According to hybrid DFT (HSE06), Se on the S site (site 1 of 3) in copper germanium sulfide (Cu2GeS3) (No. 43) (1 in 12) has a computed width of the largest electronic gap close to E_F of 0.986 eV and a computed electronic gap between occupied and empty levels of 0.986 eV. Experimentally, undoped Cu2GeS3 (Cc) has a band gap of 1.59 eV (exciton photoluminescence).
At the hybrid DFT (HSE06) level, a neutral N vacancy (site 3 of 4) in ScIn6GaN8 (No. 12) (32-atom cell) (remark: doubtful) shows a computed width of the largest electronic gap close to E_F of 0.569 eV.